Calculated properties

[r2SCAN meta-GGA] MgCdHg₄S₆ (#8), uniaxially strained by -1.6% along [100]: cell volume per atom = 25.3 A^3/atom
[r2SCAN meta-GGA] NaTiS₂ (#164): cell volume per atom = 18.1 A^3/atom [expt.: NaTiS2 (R-3m): volume = 17.87 Å³/atom (diffraction)]
[PET-OMat-S (machine-learned potential)] IrCuAl₆ (#187): incompressibility = 115 GPa
[r2SCAN meta-GGA] Mg₂Zn₃O₅ (#44), (001) biaxial strain, ε = -1.5%: strain energy = 1.834 meV per atom, mean in-plane stress σ∥ (positive = tensile) = -1.694 GPa